At the HSE06+D3(BJ)+SOC level, SrCaAsI (space group Pmm2) shows a computed energy band gap of 1.4 eV.
At the r2SCAN meta-GGA level, rhombohedral potassium metaniobate (space group R3m) shows a K_0 of 126 GPa. Experimentally, KNbO3 (orthorhombic, Amm2) has a bulk modulus of 143 GPa (300 K, isothermal, Murnaghan fit up to 12 GPa, X-ray diffraction under pressure).
According to PET-MAD-S 1.6+D3(BJ) (machine-learned potential), yttrium orthoniobate (YNbO4) (space group I-4m2) (8 GPa) has a mean atomic volume of 14 Å^3/atom. Experiment gives YNbO4 (C2/c) at ambient pressure a volume of 12.22 Å³/atom (diffraction).
At the MACE-MPA-0 (machine-learned potential) level, RuIr3O8 (space group R-3) (biaxially strained by -1.6% in the (0001) plane) shows a mean atomic volume of 10 Å^3/atom.
According to PET-OMat-S (machine-learned potential), MgCd2BeS4 (space group P3m1) has a formation enthalpy of -0.8 eV atom⁻¹.
According to PET-OMat-S (machine-learned potential), Ca2MnNiO6 (space group P4/mmm) has a C44 of 48.66 GPa.
According to DFT (PBEsol), h-magnesium monoxide has an a-axis length of 3.494 Å, a c lattice constant of 4.194 Å, a density ρ of 3.019 g/cc, an average nearest-neighbor distance ⟨d_NN⟩ of 2.017 Å, a shortest O–X distance (X in the first shell) of 2.017 Å and a first-shell O bond distance (max.) of 2.097 Å. As measured, MgO (periclase, cubic, Fm-3m) has a density of 3.6 g/cm³.
At the r2SCAN meta-GGA level, Sr2Ca2As2O (space group Cmm2) (+1% biaxial strain in the (100) plane) shows a computed minimum direct band gap of 1.736 eV.
According to PET-MAD-S 1.6 (machine-learned potential), CdZnSeTe (space group P3m1) has a lowest optical phonon frequency at Γ (imaginary shown as negative) of 37.94 cm⁻¹.
At the PBE+D3(BJ) level, BiSbTe3 (space group Cm) shows an a-axis length of 7.506 Å, a length of lattice vector b of 12.99 Å, a c lattice constant of 10.32 Å, a density ρ of 7.283 g/cc, an average nearest-neighbor distance ⟨d_NN⟩ of 3.044 Å and a conventional unit cell angle β of 104.0 degrees.
At the rev-vdW-DF2 level, GaAlB2N4 (space group P3m1) (8 GPa) shows a density ρ of 4.630 g/cc, an average nearest-neighbor distance ⟨d_NN⟩ of 1.715 Å, a shortest N–X distance (X in the first shell) of 1.513 Å, a first-shell N bond distance (max.) of 1.873 Å and a relative volume change of -25.92 %.
According to PET-OMAD-S (machine-learned potential), HfTi2W3N6 (space group P3m1) (biaxially strained by -1% in the (0001) plane) has a strain-induced change in total energy of 3.656 meV atom⁻¹ and an average in-plane stress (tensile positive) of -6.018 GPa.
According to DFT (PBE), simple cubic elemental tin has a K_0 of 47 GPa. Experimentally, Sn (I41/amd) has a bulk modulus of 53 GPa.
According to HSE06@PBE, Tl3NbS2Se2 (space group Fmm2) (biaxially strained by -3.6% in the (001) plane, cell otherwise fixed) has a computed energy band gap of 1.8 eV.
At the r2SCAN meta-GGA level, tetragonal chalcocite (dicopper sulfide) ([110] axis strained uniaxially by -0.5%) shows a strain-induced change in total energy of 0.079 meV atom⁻¹ and a uniaxial stress (tension positive) of -0.365 GPa.
According to DFT (PBEsol), Y3CdAlS7 (space group P6_3) (biaxially strained by +1.5% in the (0001) plane, cell otherwise fixed) (remark: doubtful) has a harmonic mean of the directional hole effective masses of 0.831 m_e.